DFT results

| Crystal | Symmetry | System | Functional | Remark | Result | observed |
|---|---|---|---|---|---|---|
| Al4Zr2C5 | R-3m | +1.5% uniaxial strain along [1-100] | DFT (PBEsol) | - | density of states within about 0.4 eV of the Fermi level 0.175 states/eV per atom; energy relative to the unstrained cell 2.673 meV/atom; uniaxial stress, positive in tension 4.855 GPa | - |
| trigonal CsHgScF6 | P312, trigonal | on the lattice of CsHgGaF6 | HSE06 hybrid DFT | doubtful: two programs disagree under PBEsol | hole mass (harmonic mean over directions) 6.414 m_e | - |
| monoclinic HAlSeO5 | C2/c, monoclinic | on the lattice of HAlSO5 | DFT (PBEsol) | - | electron effective mass 0.58 m_e | - |
| Fe2AlB2 MAB phase | - | +0.8% biaxial strain in the (001) plane | DFT (PBEsol) | - | magnetic moment 0.46 μB/atom | unstrained Fe2AlB2 (orthorhombic Fe2AlB2 type, Cmmm): saturation moment per atom 0.5 μB (powder, SQUID magnetometry) |
| monoclinic SrLaAgSe3 | C2/m, monoclinic | -1.5% biaxial strain in the (010) plane | DFT (PBEsol) | - | volume 26.5 Å³/atom | - |
| stibnite antimony trisulfide | Pnma, orthorhombic | - | sX-LDA | - | theoretical band gap 1.49 eV | band gap 1.7 eV (antimonite) |
| orthorhombic lanthanum ferrite (LaFeO3) | Pnma, orthorhombic | - | DFT (PBEsol) | - | volume 11.2 Å³/atom | volume 12.11 Å³/atom (diffraction) |
| monoclinic Sn7Ge5Si2 | Cm, monoclinic | - | DFT (PBEsol) | - | volume 27.9 Å³/atom | - |